First-principles data

[PBEsol] Ba2CuSi2P (space group P3m1): logarithmically averaged phonon energy ħω_log = 19.0 meV, λ_L (clean limit) = 86 nm, clean-limit coherence length = 1462 nm, λ⟨ω²⟩ = 233 meV²
[r2SCAN] cubic WReO6 (space group Fm-3m, no. 225): ΔE_f = -2.0 eV/atom
[G0W0 with spin-orbit coupling] monoclinic CsNaO (space group P21/c, no. 14): calculated band gap = 3.4 eV
[r2SCAN] alpha-Al2O3 (space group R-3c) (remark: without LO-TO splitting): maximum zone-center phonon frequency (no LO-TO splitting) = 758 cm^-1 [experiment: highest zone-centre phonon 751 cm⁻¹ (corundum, ceramic, Raman backscattering)]